Computed values

| crystal | symmetry | system | method | calculated band gap [eV] | experimental value |
|---|---|---|---|---|---|
| cubic PbCsCl3 | - | - | GW (G₀W₀@PBE) | 3.10 | - |
| WTa4C5 | I4/m | uniaxially strained by +1.5% along [001] | DFT (PBE) | 0.00 | - |
| HfZrTiN3 | P3m1 | - | PW91 | 0.00 | - |
| HfZr2O6 | P-3m1 | - | DFT (PBE) | 3.42 | - |
| beta-BiI | C2/m | - | HSE06@PBE | 1.18 | band gap = 0.14 eV (ARPES on cleaved) |
| SnGe3Se2Te2 | Pm | - | rev-vdW-DF2 | 0.30 | - |
| Al3In3P2As4 | Cm | +1.6% equibiaxial strain in (010) | HSE06@PBE | 1.34 | - |
| 2H-AlN | - | uniaxially strained by +3.6% along [11-20] | WC | 3.72 | unstrained AlN (adamantine, P63mc): band gap = 6.2 eV (300 K) |
| GaAlAs2 | P-4m2 | in the AlGaP2 lattice | HSE06@PBE | 1.92 | - |
| ilmenite NaSbO3 | R-3 | - | PBE+SOC | 2.69 | band gap = 3.6 eV (ilmenite) |
| AlGaScN3 | Imm2 | - | DFT (PBE) | 1.67 | - |
| La2Li2Si2Ge | Cmc2_1 | - | DFT (PBEsol) | 0.00 | - |
| SiGe5N8 | Pm | +1.5% equibiaxial strain in (001) | PBEsol+D3(BJ) | 2.26 | - |
| PbCsF2I | Pmmm | - | PBE+D3(BJ) | 2.93 | - |
| HfTiSe2Te2 | Pm | - | optB88-vdW | 0.00 | - |
| NaCl-type BaS | - | 1.5 GPa | r2SCAN meta-GGA | 2.53 | BaS (Fm-3m) at ambient pressure: band gap = 3.88 eV |
| B2 AlCo | - | uniaxially strained by +1% along [111] | DFT (PBE) | 0.00 | unstrained AlCo (Pm-3m): band gap = 0 eV (metallic, no gap) |
| GeSi4C4Sn | P3m1 | -0.8% equibiaxial strain in (11-20) | DFT (PBE) | 0.00 | - |
| Mo3WS8 | P-6m2 | -0.5% equibiaxial strain in (0001) | PBE0@PBE | 1.93 | - |
| AlMnO3 | P-1 | - | DFT (PBEsol) | 1.23 | - |
| Zn2SSe | P-4m2 | +2.4% uniaxial strain along [001], other dimensions held | GW (G₀W₀@PBE) | 2.28 | - |
| GeSSe | - | sheet, on the lattice of SnSSe | r2SCAN meta-GGA | 0.77 | - |
| Mo2SSe3 | - | sheet, +0.8% uniaxial strain along a shortest lattice vector | DFT (PBEsol) | 1.58 | - |
| ZrTi3O8 | C222 | +2% uniaxial strain along [001] | DFT (PBE) | 2.17 | - |
| MgGaInO4 | R3m | shear strain of +3.6% between the [1-100] and [0001] directions | DFT (PBE) | 1.74 | - |
| AlB2N3 | Cmc2_1 | shear strain of +3.6% between the [010] and [001] directions | GW (G₀W₀@PBE) | 5.63 | - |
| WC-type HfS | - | - | AM05 | 0.00 | - |
| zinc-blende BiGa | F-43m | uniaxially strained by -1.6% along [001] | PBEsol+D3(BJ) | 0.00 | - |
| AlGaN2 | P3m1 | uniaxially strained by +1% along [0001] | revPBE+D3(BJ) | 2.92 | - |
| AgSi3 | P-6m2 | - | DFT-LDA | 0.00 | - |
| wurtzite GaAs | P63mc | - | DFT (PBEsol) | 0.38 | GaAs (phase not stated): band gap = 1.42 eV (298 K, direct, intrinsic) |
| AuYTl2Cl6 | Fm-3m | - | PBE0@PBE | 4.16 | - |